Calculated properties

compound, symmetry, system, measured, method, remark, theoretical direct band gap [eV]
InGaPAs, P-4m2, +0.75% biaxial strain in the (001) plane, -, PBE0@PBE, -, 1.798
Ge2SiN4, Cc, "+2.4% equibiaxial strain in (001), other strain components zero", -, DFT (PBE), -, 2.213
ScInN2, R-3m, -, -, GW (G0W0@PBE), -, 3.338
Ga2O3, Ia-3, at 20 GPa, "Ga2O3 (β, C2/m) at ambient pressure: smallest direct gap = 4.9 eV (ARPES)", PBE0@PBE, -, 5.523
ordered In0.5Ga0.5S, P-6m2, -, -, PBE0@PBE, -, 2.469
ordered Al0.5In0.5P0.5As0.5, R3m, "+1.6% equibiaxial strain in (11-20), other strain components zero", -, DFT (PBE), -, 0.770
ordered AlP0.25As0.75, Pmm2, -, -, GW (G0W0@PBE), -, 2.046
2H-silicon carbide, P63mc, "(0001) biaxial strain, ε = -1%", "unstrained SiC (cubic, F-43m): smallest direct gap = 6.0 eV (300 K)", DFT (r2SCAN), -, 4.631
litharge (lead monoxide), -, "-1.5% equibiaxial strain in (001), other strain components zero", "unstrained PbO (P4/nmm): smallest direct gap = 2.84 eV (300 K, optical absorption)", HSE06@PBE, -, 3.334
ordered Cd0.2Zn0.8S0.2Se0.8, Imm2, -, -, GLLB-SC, -, 2.223
RbAu3O2, P-3m1, -, -, GW (G0W0@LDA), "doubtful: the step to a band edge, which was taken from another method's bands, may not hold here", 3.161
ordered W0.5Mo0.5Te2, P-6m2, +1.6% axial strain in the [1-100] direction, -, GW (G0W0@PBE), doubtful, 1.674
Ge3Si3N8, P-6, -1% biaxial strain in the (0001) plane, -, HSE06@PBE, -, 4.933
AlB7N8, Imm2, -, -, PBE+D3(BJ), -, 2.691
hexagonal sodium antimonide, -, "(0001) biaxial strain, ε = +0.8%", "Na3Sb (hexagonal, P63/mmc): band gap = 1.1 eV (n-type photocathode)", HSE06@PBE, -, 1.004
sphalerite (zinc(II) sulfide), -, "(001) biaxial strain, ε = -1.2%", "unstrained ZnS (zinc blende, F-43m): band gap = 3.68 eV (direct, bulk)", hybrid DFT (HSE06), -, 3.483
ordered Ge0.125Si0.875, Pm, sheared by +1.5% between the [010] and [100] axes, -, DFT (PBEsol), -, 0.270
LiGaMo2O8, P-1, "(010) biaxial strain, ε = -3.6%", -, hybrid DFT (HSE06), -, 4.651
GeBi2Te4, R-3m, P = 4.5 GPa, GeBi2Te4 (R-3m) at ambient pressure: band gap = 0.18 eV, DFT (LDA), -, 0.332
KNaGeAs2, Ima2, "(001) biaxial strain, ε = -1%", -, HSE06@PBE, -, 1.370
HfZrGeTiO8, I-4, on the lattice of HfZrGeSiO8, -, mBJ, -, 4.524
Cs2LiGaCl6, Fm-3m, P = 4 GPa, -, PBE0, -, 4.888
LaYBr3Cl3, P-6, "(0001) biaxial strain, ε = +0.75%", -, DFT (LDA), -, 3.372
ordered Cd0.5Zn0.5O, P3m1, "+2.25% equibiaxial strain in (0001), other strain components zero", -, hybrid DFT (HSE06), -, 1.447
AlB3N4, Imm2, -, -, r2SCAN+D3(BJ), -, 3.532
InGa5N6, R3, -, -, DFT (PBEsol), -, 1.224
HfPtS4, -, "freestanding sheet, in-plane strain: +0.5%, biaxial", -, DFT (PBE), -, 1.155
Al3PAs2, Imm2, +2% axial strain in the [100] direction, -, GW (G0W0@PBE), -, 2.361
ordered CdSe0.25Te0.75, P3m1, "(0001) biaxial strain, ε = +1%", -, PBE0@PBE, -, 1.682
SrBi2Te4, -, sheet, -, HSE06@PBE, -, 1.994
ordered WSe0.25S1.75, Cm, -, -, DFT (PBE), -, 1.471
CsRbLi4Cl6, C2/m, "(001) biaxial strain, ε = +0.5%", -, DFT (PBE), -, 5.158